Substitutional Ge on the P site in Al1 As1 In1 P1 (P3m1) (substitution level 1/9) was studied in GGA-PBE, where its lattice constant a equals 4.101 Å, its lattice constant c equals 6.853 Å, its mean distance from the doped site to its 4 nearest neighbours equals 2.514 Å and its change in volume per atom equals 0.534 %.
Within GGA-PBE, Ge1 N8 Si3 Sn2 (Pm) is found to have a lattice constant a of 7.983 Å, a lattice constant b of 3.116 Å, a lattice constant c of 8.128 Å, a density of 4.710 g/cm³, a mean distance to the nearest neighbour of 1.815 Å and a β of the conventional cell of 118.0 °.
When AlN (P63mc) is measured, a = 3.112 Å (wurtzite) and the density is 3.2 g/cm³ (hexagonal). w-AlN was studied in LDA, where its lattice constant a equals 3.095 Å, its lattice constant c equals 4.953 Å, its density equals 3.313 g/cm³, its mean distance to the nearest neighbour equals 1.880 Å and its shortest distance between two atoms equals 1.880 Å.
Within GGA-PBEsol, substitutional Cd on the Cu site in Cu1 In1 O2 (C2/m) (+0.75% (11-20) epitaxial strain, dopant fraction 1/9) is found to have a lattice constant a of 5.774 Å, a lattice constant b of 3.316 Å, a lattice constant c of 6.107 Å, a mean distance from the doped site to its 2 nearest neighbours of 2.106 Å and a change in volume per atom of 0.998 %.
Experiment gives PbF4 (I4/mmm) a = 4.247, c = 8.028 Å. PbF4 (I4/mmm) was studied in PBE+D3(BJ), where its lattice constant a equals 4.346 Å and its lattice constant c equals 8.206 Å.
Experiment gives TiRu (Pm-3m) a = 3.06 Å. B2 TiRu (Pm-3m) was studied in r²SCAN, where its lattice constant a equals 3.070 Å, its density equals 8.551 g/cm³, its mean distance to the nearest neighbour equals 2.658 Å and its shortest distance between two atoms equals 2.658 Å.
Substitutional I on the S site (next to 3 Cu and 1 Ga) in Cu1 Ga1 S2 (Cm) (-1% (10-10) epitaxial strain, dopant fraction 1/16) was studied in GGA-PBE, where its lattice constant a equals 6.851 Å, its lattice constant b equals 3.762 Å, its lattice constant c equals 6.166 Å, its mean distance from the doped site to its 4 nearest neighbours equals 2.741 Å and its change in volume per atom equals 3.087 %.
Substitutional Fe on the Ni site in Ni1 O1 (I4/mmm) (6.25% Fe doping, +2.4% biaxial strain in the (001) plane) was studied in GGA-PBE (remark: not the ground state), where its lattice constant a equals 3.045 Å, its lattice constant c equals 4.132 Å, its mean distance from the doped site to its 6 nearest neighbours equals 2.122 Å and its change in volume per atom equals 0.536 %.